First-principles data

Ba2PtAgN (space group P4/mmm); WC; mean atomic volume 25.0 Å^3/atom
Na2TeO4 (space group I4/mmm); mBEEF; mean atomic volume 12.8 Å^3/atom; vs experiment: Na2TeO4 (Pbcn): volume 13.22 Å³/atom (diffraction)
BeZn2Te3 (space group P3m1), external pressure of 1 GPa; CHGNet 0.3.0 (machine-learned potential); mean atomic volume 26.2 Å^3/atom
SrZnInCdGa (space group C2); PET-OMat-S (machine-learned potential) (remark: doubtful: it relaxed to a cell whose proportions differ from the given one's by over 8%); mean atomic volume 25.0 Å^3/atom